First-principles data

Within optB88-vdW, HfCuAl (No. 187) is found to have a mean atomic volume of 16.5 A^3/atom.

Within BEEF-vdW, Ti3STe5 (No. 156) is found to have a mean atomic volume of 27.5 A^3/atom.

Ag2Al2SSe3 (No. 5) was studied in r2SCAN, where its mean atomic volume equals 23.7 A^3/atom.

Ti2Nb2CN3 (No. 38) was studied in r2SCAN, where its mean atomic volume equals 10.5 A^3/atom.

Cd4S3Te (No. 38) was studied in OFR2, where its mean atomic volume equals 27.1 A^3/atom.

When ScSi2 (P6/mmm) is measured, the volume is 15.02 Å³/atom (diffraction). Within PBEsol+U, ScSi2 (No. 191) is found to have a mean atomic volume of 16.5 A^3/atom.

Within r2SCAN, Sn5Ge4C3 (No. 8) is found to have a mean atomic volume of 20.9 A^3/atom.

NaLiSeO4 (No. 216) was studied in LAK, where its mean atomic volume equals 18.2 A^3/atom.

Within r2SCAN, Mg4InGaP2N8 (No. 6) is found to have a mean atomic volume of 11.5 A^3/atom.

In2GeTe (No. 122) ((001) plane strained biaxially by -1.6%) was studied in HISS, where its mean atomic volume equals 31.6 A^3/atom.

Within PBEsol, KLi2SbSeS3 (Cm) is found to have a mean atomic volume of 24.1 A^3/atom.

TaNb3Mo3Pt (No. 47) was studied in r²SCAN+D3(BJ)-ATM, where its mean atomic volume equals 16.5 A^3/atom.

Within PBEsol, ScYO2 (R-3m) is found to have a mean atomic volume of 15.2 A^3/atom.

Within r²SCAN+SOC, Mg2ScCu (No. 216) is found to have a mean atomic volume of 18.5 A^3/atom.

Cu2GeS3 (No. 44) (under uniaxial strain of +2.4% in the [001] direction) was studied in HSE06, where its mean atomic volume equals 18.8 A^3/atom.

Within r2SCAN, SrAl2C2 (No. 164) is found to have a mean atomic volume of 14.1 A^3/atom.

Sc2Te2O6ClF (No. 6) was studied in PBEsol, where its mean atomic volume equals 17.1 A^3/atom.

Within PBEsol, Ir6Ge2Si (No. 174) is found to have a mean atomic volume of 14.4 A^3/atom.

Within r²SCAN+SOC, Ti4Al3 (No. 191) is found to have a mean atomic volume of 16.2 A^3/atom.

Within r²SCAN+D3(BJ), Sn2HfS2Se4 (No. 156) is found to have a mean atomic volume of 24.9 A^3/atom.

Within HSE06+D3, AgHS (No. 39) ((100) plane strained biaxially by +0.75%) is found to have a mean atomic volume of 19.2 A^3/atom.

Within MACE-MPA-0 (machine-learned potential), CaMg2S3 (No. 71) is found to have a mean atomic volume of 19.7 A^3/atom.

Within PBEsol, SrSn4Se5 (No. 71) (under uniaxial strain of -3% in the [010] direction) is found to have a mean atomic volume of 26.5 A^3/atom.

InAlPSb (P21/m) was studied in PBEsol, where its mean atomic volume equals 22.1 A^3/atom.